DFT results

- CuIn2AsSe2 (I-4m2), -1.5% biaxial strain in the (001) plane: PBEsol+SOC mean atomic volume 25.1 Å³/atom
- CuBSSe (Cc): PBE0 mean atomic volume 15.5 Å³/atom
- NiCuGe3O8 (Cm): HSE mean atomic volume 10.3 Å³/atom
- Si3Ge2Sn (I-4m2), at 1 GPa: r²SCAN ΔV/V_0 -1.256 %
- LiAlGe (F-43m), on the lattice of LiAlSi: GGA-PBEsol DOS within ~0.2 eV of E_F 0.034 states/eV per atom
- HgCN2 (R-3m): vdW-DF2 (remark: doubtful) hole conductivity effective mass (directional harmonic mean) 0.845 m_0
- HfV2Se4 (Imma): r²SCAN magnetization M 0.00 μ_B/atom
- HgMg3S3Te (Pmm2): r²SCAN unit-cell edge length a 4.221 Å, lattice constant b 4.229 Å, c lattice constant 11.53 Å, density 4.014 g/cc, ⟨d_NN⟩ 2.519 Å
- Cd3Be2STe4 (Imm2), under an applied pressure of 4 GPa: r²SCAN lowest Γ-point phonon frequency excluding acoustic modes (imaginary reported as negative) 22.74 cm^-1, mean clamped-ion dielectric constant 7.278, orientationally averaged refractive index in the long-wavelength limit 2.698
- Zn3SSe2 (I-4m2), (001) biaxial strain, ε = +0.8%: PBEsol on HSE06 bands + SOC isotropically averaged electron mobility μ_e at 300 K 594.0 cm² V⁻¹ s⁻¹, average electron mobility in the strained plane at 300 K 595.8 cm² V⁻¹ s⁻¹, out-of-plane electron mobility at 300 K under in-plane strain 590.3 cm² V⁻¹ s⁻¹, directionally averaged hole mobility at 300 K 58.69 cm² V⁻¹ s⁻¹, in-plane averaged hole mobility μ_h (strained plane, T = 300 K) 60.09 cm² V⁻¹ s⁻¹, component of the hole mobility tensor normal to the strained plane at 300 K 55.88 cm² V⁻¹ s⁻¹
- CuAu-I ordered GaInAs2 (P-4m2), uniaxially strained by +3% along [001]: MS2 mean atomic volume 25.5 Å³/atom
- intermetallic HfTaPt10 (C2/m), (001) biaxial strain, ε = -1%: HSE (remark: doubtful) strain energy per atom 2.446 meV/atom
- silver selenide (Ag4Se3) (I41/amd): N12 DOS within ~0.4 eV of E_F 0.385 states/eV per atom
- SrP (P-62m): r²SCAN mean atomic volume 28.5 Å³/atom [experiment: volume 28.14 Å³/atom (diffraction)]
- La2SbAs (P4/mmm): PET-OMAD-S (machine-learned potential) polycrystalline transverse sound velocity 1.420 km/s, θ_D from elastic constants 151.8 K
- Al4ScSb2P3 (P1): DFT-LDA conduction-band effective mass 0.54 m_0